Benchmark for C4H7ON (P-1)

### Volume
| source | value | notes |
|---|---|---|
| r2SCAN+rVV10 | 7.74 Å³/atom | calculated |
| expt. | 8.64 Å³/atom | 296 K, diffraction |